Calculated properties

[LDA] Mn3Sn (0001) surface (P63/mmc, hexagonal), thickness t = 8.5 Å (remark: doubtful: it includes the strain energy of another functional's geometry): E_surf = 2.3 J/m2
[DSH] In2S3 (I41/amd): calculated width of the largest electronic gap close to EF = 2.145 eV, calculated gap between the highest occupied and lowest unoccupied levels = 2.145 eV [lab value: band gap 2.12 eV (powder, optical characterisation)]
[r2SCAN] CaYRhGa (010) surface (Amm2, orthorhombic), thickness t = 4.0 Å: mean nearest-neighbour (NN) spacing = 2.636 Å, slab thickness between the outermost nuclei = 2.743 Å, separation of the closest pair of atoms = 2.461 Å
[PBEsol] SrAuP (P63/mmc), (11-20) surface, 4.3 Å film: E_vac − E_CBM = 2.8 eV
[HISS] Sc3Ga2N5 (001) surface (Immm, orthorhombic), thickness t = 7.7 Å: ionization potential (IP) = 3.4 eV
[PET-OMat-S (machine-learned potential)] Sr2Pt2Al3GaSi2 (C2, monoclinic): K0 = 84 GPa
[HSE06] Pb4SSe2Te (11-20) surface (R3m, rhombohedral), thickness t = 8.7 Å: E_surf = 0.2 J/m2
[PBEsol] In2PSb (Cm, monoclinic): Debye temperature ΘD from the average sound velocity = 232.7 K
[PBEsol] Mg5CdHg2Se8 (Cm, monoclinic): formation energy per atom = -0.9 eV/atom
[PBEsol] MoCo2, (001) film, about 8 Å thick ({0001} on the underlying hexagonal axes), with Ni for the outermost Co: N(E) within ~0.2 eV of EF = 1.199 states/eV per atom, spin polarisation of the electronic states near the Fermi level = -5.16 %, highest spin magnetic moment among all atomic sites = 0.304 Bohr magnetons
[PBEsol] FeBiO4 (110) surface (I41md, tetragonal), thickness t = 9.7 Å: E_surf = 0.5 J/m2
[PBEsol+DMFT] MnCo5Ni2 (P4/mmm, tetragonal): highest long-lived on-site d-electron moment in the paramagnetic (PM) phase = 3.354 Bohr magnetons, largest instantaneous d-shell magnetic moment = 3.565 Bohr magnetons
[r2SCAN] Sn2GeSi2 (P1, triclinic), gallium dopant on a tin site (site 2 of 4), 1-in-12 replacement: lattice parameter a = 4.155 Å, unit-cell edge length b = 5.941 Å, lattice constant c = 10.98 Å, mean dopant–neighbour distance over the 4 closest atoms = 2.526 Å, volume change per atom = -1.463 %
[LDA] ScNiAlN (101) surface (P4/nmm, tetragonal), thickness t = 9.4 Å (remark: doubtful: it includes the strain energy of another functional's geometry): E_surf = 1.9 J/m2
[r2SCAN] Sr3Sn5 (Cmcm, orthorhombic): Debye temperature ΘD from the average sound velocity = 203.7 K
[PBEsol] Rb2VCl3F (100) surface (Immm, orthorhombic), thickness t = 8.4 Å (remark: not the ground state): net spin moment = 0.4 μB per atom
[r2SCAN] MgCrF6 (P312, trigonal), neutral fluorine self-interstitial, supercell of 24 atoms: max. displacement of host atoms = 0.535 Å
[PBEsol] CrCo4 (110) surface (I4/m, tetragonal), thickness t = 7.7 Å (remark: doubtful): mean nearest-neighbour (NN) spacing = 2.374 Å, slab thickness between the outermost nuclei = 6.753 Å, separation of the closest pair of atoms = 2.342 Å
[PET-OMat-S (machine-learned potential)] SrAg3Ga2 (C2/m), (100) surface, 14.8 Å film: E_surf = 0.6 J/m2
[r2SCAN] BaAu2 (110) surface (I41/amd, tetragonal), thickness t = 6.3 Å: work function = 2.8 eV
[PET-OMat-S (machine-learned potential)] ruthenium monosulfide, neutral sulfur-site vacancy in a sheet, 36-atom cell, Ru-rich growth conditions: formation energy = 3.6 eV
[r2SCAN] Rb2LiVS4 (Fddd, orthorhombic), titanium dopant on a vanadium site, 1-in-4 replacement: substitutional energy = 0.2 eV
[MACE-MPA-0 (machine-learned potential)] Rh5Cu (C2/m, monoclinic): formation energy per atom = 0.0 eV/atom
[HSE06] Mg4AlSn (P4/mmm, tetragonal): N(E) within ~0.2 eV of EF = 0.262 states/eV per atom